formula; space group; system; method; computed minimum vertical band gap [eV]; measured
Zn2SiO4 (zinc silicate); Pbam, orthorhombic; (010)-oriented surface, slab thickness = 9.4 Å; DFT (PBEsol); 2.075; bulk Zn2SiO4 (willemite, R-3): band gap = 5.4 eV
ScYN2; C2/m, monoclinic; (010)-oriented surface, slab thickness = 5.0 Å; DFT (PBEsol); 0.307; -
Na2BrF; P4/mmm; (110) surface, 5.6 Å film; HSE06@PBE; 6.170; -
antiferrodistortive strontium titanate; -; (100)-oriented surface, slab thickness = 5.6 Å; hybrid DFT (HSE06); 4.676; bulk SrTiO3 (perovskite, I4/mcm): band gap = 3.26 eV (single crystal, 3 K, optical absorption)
SC16 aluminum arsenide; -; (001)-oriented surface, slab thickness = 10.4 Å; GLLB-SC; 2.631; bulk AlAs (zincblende, F-43m): smallest direct gap = 3.02 eV (300 K, earlier measurement quoted from literature)
ZnMgO2; P3m1, trigonal; (11-20)-oriented surface, slab thickness = 4.9 Å; DFT (PBE); 2.182; ZnMgO2 (alloy, P63mc): band gap = 4.5 eV (film)
B2AsSb; R3m, rhombohedral; -; WC; 1.439; -
LaYO3 (lanthanum yttrium oxide); P3m1, trigonal; (11-20)-oriented surface, slab thickness = 5.7 Å; HSE06@PBE; 4.159; -
AgInI4; P2/m; sheet, 3 layers; HSE06@PBE; 1.554; -
LiCl; P63mc; (10-10) surface, 13.6 Å film; DFT (r2SCAN); 6.463; bulk LiCl (NaCl structure, Fm-3m): band gap = 9.4 eV
zincblende mercury sulfide; -; (110)-oriented surface, slab thickness = 8.3 Å; r2SCAN+rVV10; 0.977; HgS (F-43m): optical gap = 0.54 eV (film, absorption edge from transmission and reflection)
Ga2In2P3As; R3m, rhombohedral; (11-20)-oriented surface, slab thickness = 4.1 Å; hybrid DFT (HSE06); 2.644; -